compound	symmetry	system	method	remark	V/N [Å^3/atom]	measured
trigonal SiC2	P-3m1	(0001) in-plane biaxial strain of +0.5%	r2SCAN meta-GGA	-	9	-
rhombohedral NbMoCN	R3m	P = 9 GPa	MACE-MPA-0 (machine-learned potential)	-	10	-
tetragonal MgCu3PdV3	P4mm	-	DFT (PBEsol)	-	13	-
monoclinic Al3Ga3NAs5	Pm	+1.2% strain applied along the [001] axis	PET-MAD-S 1.6 (machine-learned potential)	-	20	-
rock-salt GaP	Fm-3m	-	GFN1-xTB (tight binding)	-	19	GaP (F-43m): volume = 20.24 Å³/atom (diffraction)
trigonal Zn2SSe	P3m1	P = 3 GPa	DFT (PBE)	-	21	-
chalcopyrite BeGeP2	-	-3% strain applied along the [001] axis	SCAN	-	17	-
monoclinic InAg	Pm	(001) in-plane biaxial strain of +0.8%	DFT (PBEsol)	-	20	-
orthorhombic AuInO	Cmme	P = 3 GPa	MACE-MPA-0 (machine-learned potential)	doubtful: it relaxed to a cell whose proportions differ from the given one's by over 8%	19	-
TiGa3	Pm-3m	-	r2SCAN meta-GGA	-	15	TiGa3 (I4/mmm): volume = 15.67 Å³/atom (diffraction)
Nb4SbAsN2	Pc	-	DFT (PBEsol)	-	15	-
monoclinic Cu5Ni	C2/m	(001) in-plane biaxial strain of +2%	PET-OMAD-S (machine-learned potential)	-	11	-
trigonal Bi2Mg2Ba	P-3m1	(0001) in-plane biaxial strain of -3%	PET-OMAD-S+D3(BJ) (machine-learned potential)	-	31	unstrained Bi2Mg2Ba (P-3m1): volume = 33.63 Å³/atom (diffraction)
monoclinic MgC2	C2/c	-	PET-OMAD-S+D3(BJ) (machine-learned potential)	-	12	-
orthorhombic Ni2CoFe	Pmmm	-	SevenNet-0 (machine-learned potential)	not the ground state	11	-
orthorhombic Sn2GeSi	Pmm2	(001) in-plane biaxial strain of +3%	PET-OMat-S (machine-learned potential)	-	30	-